cubic perovskite caesium calcium fluoride, Bi$_\text{Ca}$ defect, on 1 of 7 sublattice sites / PBEsol / lattice constant a: 4.538 Å / mean distance from the doped site to its 6 nearest neighbours: 2.388 Å / change in volume per atom: 2.678 %
TaNbN (space group P3m1, no. 156), Bi$_\text{Nb}$ defect, on 1 of 9 sublattice sites / PBEsol / lattice constant a: 3.079 Å / lattice constant c: 4.970 Å / mean distance from the doped site to its 3 nearest neighbours: 2.559 Å / change in volume per atom: 2.137 %
Ta$_{2}$CN (space group Pmma, no. 51), H$_\text{N}$ defect, on 1 of 8 sublattice sites / r²SCAN / lattice constant a: 5.788 Å / lattice constant b: 3.002 Å / lattice constant c: 5.183 Å / mean distance from the doped site to its 6 nearest neighbours: 2.323 Å / change in volume per atom: 0.198 %
ordered AlP$_{0.2}$As$_{0.6}$Sb$_{0.2}$ (space group R3m, no. 160) / r²SCAN / lattice constant a: 4.055 Å / lattice constant c: 49.76 Å
ordered WSi$_{1.5}$Ge$_{0.5}$ (space group Amm2, no. 38) / r²SCAN / lattice constant a: 4.585 Å / lattice constant b: 4.585 Å / lattice constant c: 7.896 Å / density: 10.50 g/cm³ / mean distance to the nearest neighbour: 2.604 Å / shortest distance between two atoms: 2.576 Å
ZnO (space group F-43m), S substituting for O, 1 in 16 / PBE / lattice constant a: 4.676 Å / mean distance from the doped site to its 4 nearest neighbours: 2.270 Å / change in volume per atom: 3.102 %
Na$_{14}$Mn$_{2}$O$_{9}$ (space group P-3, no. 147) / r²SCAN / lattice constant a: 6.607 Å / lattice constant c: 9.267 Å [measured: a = 6.669, c = 9.353 Å (diffraction)]
ordered Sn$_{0.2}$Si$_{0.8}$C (space group R3m, no. 160), Ge$_\text{Si}$ defect (site 4 of 4), on 1 of 28 sublattice sites / PBE / lattice constant a: 3.198 Å / lattice constant c: 39.49 Å / mean distance from the doped site to its 4 nearest neighbours: 2.009 Å / change in volume per atom: 0.417 %
Si3H, sheet / PBE / lattice constant a: 3.872 Å / height between the outermost atoms: 10.06 Å
ordered MoGe$_{1.25}$Si$_{0.75}$ (space group Pm, no. 6) / PBEsol / lattice constant a: 6.231 Å / lattice constant b: 3.381 Å / lattice constant c: 8.506 Å / β of the conventional cell: 90.16 °
rutile germanium oxide (space group P4$_{2}$/mnm, no. 136), P$_\text{O}$ defect, on 1 of 16 sublattice sites / PBE / lattice constant a: 4.641 Å / lattice constant c: 2.955 Å / mean distance from the doped site to its 3 nearest neighbours: 2.217 Å / change in volume per atom: 8.424 %
K$_{3}$NdP$_{2}$O$_{8}$ (space group P2$_{1}$/m, no. 11) / PBEsol / lattice constant a: 7.412 Å / lattice constant b: 5.640 Å / lattice constant c: 9.522 Å
ordered In$_{0.6}$Ga$_{0.4}$N (space group Cm, no. 8), Pb$_\text{In}$ defect (site 1 of 3), on 1 of 9 sublattice sites / PBEsol / lattice constant a: 11.33 Å / lattice constant b: 3.387 Å / lattice constant c: 8.350 Å / mean distance from the doped site to its 4 nearest neighbours: 2.229 Å / change in volume per atom: 1.514 %
Hf$_{2}$Zr$_{3}$C$_{2}$N$_{3}$ (space group Immm, no. 71) / PBEsol / lattice constant a: 3.244 Å / lattice constant b: 4.564 Å / lattice constant c: 16.20 Å / density: 9.645 g/cm³ / mean distance to the nearest neighbour: 2.265 Å / shortest distance between two atoms: 2.243 Å
Ca$_{2}$In$_{2}$O$_{5}$ (space group Ima2, no. 46), Sn$_\text{In}$ defect (4-fold site), on 1 of 8 sublattice sites / PBE / lattice constant a: 15.29 Å / lattice constant b: 5.928 Å / lattice constant c: 5.844 Å / mean distance from the doped site to its 4 nearest neighbours: 2.059 Å / change in volume per atom: 0.641 %
SnGeSiN$_{4}$ (space group Pm, no. 6) / PBE / lattice constant a: 8.203 Å / lattice constant b: 3.147 Å / lattice constant c: 8.266 Å
ordered AlAs$_{0.875}$Sb$_{0.125}$ (space group C2, no. 5) / r²SCAN / lattice constant a: 12.83 Å / lattice constant b: 5.739 Å / lattice constant c: 11.48 Å / β of the conventional cell: 116.6 °
ZrPtSi$_{2}$ (space group Pmn2$_{1}$, no. 31) / LDA / lattice constant a: 4.050 Å / lattice constant b: 5.724 Å / lattice constant c: 5.272 Å
RuIrCo (space group P3m1, no. 156) / LDA / lattice constant a: 2.626 Å / lattice constant c: 6.269 Å / density: 15.63 g/cm³ / mean distance to the nearest neighbour: 2.530 Å / shortest distance between two atoms: 2.511 Å
Sc$_{3}$In$_{3}$AlN$_{7}$ (space group Cm, no. 8) / PBEsol / lattice constant a: 13.86 Å / lattice constant b: 3.179 Å / lattice constant c: 7.767 Å
ordered In$_{0.25}$Al$_{0.75}$As$_{0.25}$Sb$_{0.75}$ (space group R3m, no. 160), Se$_\text{Sb}$ defect (next to 1 Al and 3 In), 16.7% Se doping / r²SCAN / lattice constant a: 4.328 Å / lattice constant c: 42.92 Å / mean distance from the doped site to its 4 nearest neighbours: 2.704 Å / change in volume per atom: -0.444 %
Ga4TeSeS2, sheet / PBE / lattice constant a: 3.812 Å / lattice constant b: 6.560 Å / mean distance to the nearest neighbour: 2.425 Å / height between the outermost atoms: 5.054 Å / mean distance from Ga to its 4 nearest neighbours: 2.479 Å
TlSbO$_{2}$ (space group P4mm, no. 99), Pb$_\text{Sb}$ defect, ε$_{biaxial}$ = -2.25%, strain plane (001) in the ordered-cell basis, doping level 1/8 / rev-vdW-DF2 / lattice constant a: 3.715 Å / mean distance from the doped site to its 4 nearest neighbours: 2.327 Å
2H-zinc(II) sulfide / PBEsol / lattice constant a: 3.783 Å / lattice constant c: 6.212 Å / density: 4.203 g/cm³ / mean distance to the nearest neighbour: 2.320 Å / shortest distance between two atoms: 2.320 Å [measured: a = 3.823, c = 6.256 Å (2H wurtzite, pure end member of linear composition fit), density = 4.09 g/cm³ (wurtzite 2H, X-ray density)]